PET-OMAD-S (machine-learned potential) predicts that B2 AlPd (+1.6% uniaxial strain along [110], other dimensions held) has an energy difference ΔE with respect to the unstrained lattice of 2.598 meV/atom and a uniaxial tensile stress (negative in compression) of 3.663 GPa. PBE predicts that Ga2NP (P3m1) (on the lattice of Al2NP) has a frequency of the lowest Γ-point optical mode (negative values denote imaginary frequencies) of 86.20 cm⁻¹. MS2 gives monoclinic Cr3Se4 (+2% uniaxial strain along [010]) a V/N of 19.8 Å³ per atom. HSE06@PBE predicts that Na3HF2 (C2/m) has a computed VBM–CBM gap of 5.34 eV. PBE predicts that WHfCSi (R3m) (remark: doubtful) has an electronic density of states near the Fermi level (within about 0.2 eV) of 0.336 states/eV per atom. PBEsol predicts that Ge2Sb2Se2Te3 (Cm) has a lattice parameter a of 13.07 Å, a length of lattice vector b of 5.838 Å, a unit-cell parameter c of 9.272 Å, a mass density of 6.137 g/cm³, an average nearest-neighbour interatomic distance of 2.745 Å and a lattice parameter β (conventional cell) of 134.7 °. PBEsol gives InGa2AlAs4 (Pm) (+2.4% uniaxial strain along [010], other dimensions held) (remark: doubtful: the gap is so narrow that the bands may be inverted) a hole effective mass mh* harmonically averaged over directions of 0.060 mₑ. PBE predicts that a sheet of Sn2SSe (on the lattice of Pb2SSe) (remark: doubtful: the k-points may have missed a band edge, or a crossing of bands) has a computed VBM–CBM gap of 1.12 eV. PET-OMat-S (machine-learned potential) predicts that BaSrCr2O6 (barium strontium chromium oxide) (Fm-3m) (+3% biaxial strain in the (001) plane) has an energy difference ΔE with respect to the unstrained lattice of 10.46 meV/atom and an average in-plane stress (tensile positive) of 5.073 GPa. WC predicts that L10 AuAg (P4/mmm) (remark: doubtful: the k-mesh, or the interpolation on it, may be too coarse) has an electronic density of states near the Fermi level (within about 0.2 eV) of 0.232 states/eV per atom. WC predicts that ScLuAl2O6 (scandium lutetium aluminum oxide) (P-3m1) (remark: doubtful: it includes the strain energy of another functional's geometry) has a formation energy per atom of -3.41 eV/atom. LDA predicts that PtCrO2 (platinum chromium oxide) (C2/m) (+1.2% uniaxial strain along [001]) has a net spin moment of 0.00 μ_B/atom. SevenNet-0 (machine-learned potential) gives PbLa2Cu2O6 (lead lanthanum copper oxide) (I4/mmm) a frequency of the lowest Γ-point optical mode (negative values denote imaginary frequencies) of -30.17 cm⁻¹. PBEsol gives Tl2AuCuO2 (thallium gold copper oxide) (C2/m) (remark: without LO-TO splitting) a highest optical phonon frequency at Γ of 623 cm⁻¹. r2SCAN gives PtNiGeSi (P21/m) (-1.5% uniaxial strain along [010]) an electronic density of states near the Fermi level (within about 0.2 eV) of 0.348 states/eV per atom, an energy difference ΔE with respect to the unstrained lattice of 1.310 meV/atom and a uniaxial tensile stress (negative in compression) of -2.042 GPa. PBEsol gives TaVN2 (tantalum vanadium nitride) (P3m1) an electronic density of states near the Fermi level (within about 0.4 eV) of 0.550 states/eV per atom. HSE06@PBE gives InYAl2N4 (indium yttrium aluminum nitride) (P-42m) a computed VBM–CBM gap of 2.38 eV. LAK gives MoVC2 (P-3m1) an electronic density of states near the Fermi level (within about 0.2 eV) of 0.773 states/eV per atom and an average Fermi velocity of 2.935 10⁵ m/s. r2SCAN+D3(BJ) predicts that CuF2 (copper fluoride) (Pbca) (+1% uniaxial strain along [100]) has a highest spin magnetic moment among all atomic sites of 0.742 Bohr magnetons, an energy difference ΔE with respect to the unstrained lattice of 0.280 meV/atom and a uniaxial tensile stress (negative in compression) of 0.842 GPa. Measurements on CuF2 (P21/c) find an ordered moment of 0.75 μB (for Cu, at 1.9 K, by neutron diffraction, on a powder). r2SCAN gives the Pt-Ag-Cu compound PtAgCu2 (R-3m) an electronic density of states near the Fermi level (within about 0.2 eV) of 0.351 states/eV per atom. r2SCAN0 gives Ta2O5 (tantalum oxide) (Cmmm) a computed VBM–CBM gap of 4.66 eV. In experiments on Ta2O5 (phase not stated), the band gap is 4.0 eV (approximate). rVV10 gives SnS2 (tin sulfide) (Ibam) a frequency of the lowest Γ-point optical mode (negative values denote imaginary frequencies) of 53.07 cm⁻¹. r2SCAN+D4 predicts that B4 MgO (+5.4% shear strain between [1-100] and [0001]) has a hole effective mass mh* harmonically averaged over directions of 1.101 mₑ, an energy difference ΔE with respect to the unstrained lattice of 7.010 meV/atom and a shear component of the stress tensor of 3.556 GPa. WC predicts that CdInS2Cl (P2/m) has a formation energy per atom of -0.63 eV/atom. LDA gives Pb2SSe (P-1) (P-1 order) a mass density of 8.279 g/cm³, an average nearest-neighbour interatomic distance of 2.952 Å, a lattice parameter a of 7.291 Å, a length of lattice vector b of 8.414 Å and a unit-cell parameter c of 8.414 Å. GFN1-xTB (tight binding) gives tetragonal PtS (+1.5% biaxial strain in the (100) plane) an energy difference ΔE with respect to the unstrained lattice of 3.563 meV/atom and an average in-plane stress (tensile positive) of 2.007 GPa. MACE-MPA-0 (machine-learned potential) gives NaBiZr2O6 (sodium bismuth zirconium oxide) (R3) a G_Hill of 56.65 GPa, a Young's modulus (Voigt–Reuss–Hill average) of 145.2 GPa, a stiffness matrix element C11 of 206.4 GPa, a stiffness matrix element C12 of 88.64 GPa, a stiffness matrix element C13 of 61.36 GPa and a stiffness matrix element C33 of 170.2 GPa. PET-OMat-S (machine-learned potential) predicts that RbCsPtI6 (rubidium cesium platinum iodide) (F-43m) has a frequency of the lowest Γ-point optical mode (negative values denote imaginary frequencies) of 11.22 cm⁻¹. r2SCAN+D3(BJ) predicts that CaGeF4 (P4/nmm) has a computed VBM–CBM gap of 4.64 eV. MACE-MPA-0 (machine-learned potential) gives rutile-type IrO2 (-1.5% biaxial strain in the (001) plane) a frequency of the lowest Γ-point optical mode (negative values denote imaginary frequencies) of 128.1 cm⁻¹. MACE-MPA-0 (machine-learned potential) predicts that In2PAs (P-4m2) (+3% shear strain between [110] and [001]) has an energy difference ΔE with respect to the unstrained lattice of 2.699 meV/atom and a shear component of the stress tensor of 1.030 GPa. GFN1-xTB (tight binding) predicts that PbSi3C2Ge2 (Cm) has a V/N of 19.1 Å³ per atom.